Calculated properties

YZn2Ge [P4/mmm, no. 123] (ε_biax = +2.4% in the (001) plane) was studied in DFT (LDA) (remark: without LO-TO splitting), where its highest Γ-point phonon frequency equals 221 cm-1.
Within DFT-r2SCAN, ordered PbSnSeTe0.5S0.5 [Cm, no. 8] (remark: without LO-TO splitting) is found to have a highest Γ-point phonon frequency of 179 cm-1.
Sr2CuZnO4 [P4/mmm, no. 123] (ε_biax = +2% in the (001) plane) was studied in DFT-r2SCAN (remark: without LO-TO splitting), where its highest Γ-point phonon frequency equals 764 cm-1.
Mo3S5Se [P3m1, no. 156] was studied in GFN1-xTB (tight binding) (remark: doubtful: it relaxed to a cell whose proportions differ from the given one's by over 8%; without LO-TO splitting), where its highest Γ-point phonon frequency equals 400 cm-1.
PdSn [P63/mmc] was studied in PET-MAD-S 1.6 (machine-learned potential) (remark: without LO-TO splitting), where its highest Γ-point phonon frequency equals 209 cm-1.
Within r²SCAN+D3(BJ), CO2 phase I (P = 6 GPa) (remark: without LO-TO splitting) is found to have a highest Γ-point phonon frequency of 2424 cm-1. Experiment gives CO2 (alpha-CO2 (cubic), Pa-3) a highest zone-centre phonon of 2344 cm⁻¹ (film, 65 K, infrared transmission spectroscopy).
La2AlSi [Pmc21, no. 26] was studied in DFT-PBEsol (remark: without LO-TO splitting), where its highest Γ-point phonon frequency equals 332 cm-1.
Within DFT (LDA), ordered Si0.5Ge0.5Cl2 [Pmn21, no. 31] (ε_biax = +1% in the (100) plane) (remark: without LO-TO splitting) is found to have a highest Γ-point phonon frequency of 607 cm-1.
Within DFT-HSE06, Cs2MgH4 [I4/mmm, no. 139] (+1.6% [100] uniaxial strain) (remark: without LO-TO splitting) is found to have a highest Γ-point phonon frequency of 1040 cm-1.
layered LiMoO2 [R-3m, no. 166] (P = 6 GPa) was studied in DFT-r2SCAN (remark: without LO-TO splitting), where its highest Γ-point phonon frequency equals 681 cm-1.
ZrCo3B [Pm-3m, no. 221] was studied in DFT-r2SCAN (remark: without LO-TO splitting), where its highest Γ-point phonon frequency equals 675 cm-1.
Within DFT-PBEsol, Zn3PdAg [C2/c, no. 15] (P = 2.5 GPa) (remark: without LO-TO splitting) is found to have a highest Γ-point phonon frequency of 223 cm-1.
LaOsSi3 [I4mm, no. 107] was studied in optPBE-vdW (remark: without LO-TO splitting), where its highest Γ-point phonon frequency equals 380 cm-1.
MoPt2 [Immm, no. 71] (-0.5% [100] uniaxial strain) was studied in DFT-PBEsol (remark: without LO-TO splitting), where its highest Γ-point phonon frequency equals 186 cm-1.
Within DFT-PBEsol, Cd2Zr3O8 [C2/m, no. 12] (-2.4% [001] uniaxial strain) (remark: without LO-TO splitting) is found to have a highest Γ-point phonon frequency of 652 cm-1.
ordered CdGeAs0.5P1.5 [C2, no. 5] was studied in DFT-PBEsol (remark: without LO-TO splitting), where its highest Γ-point phonon frequency equals 370 cm-1.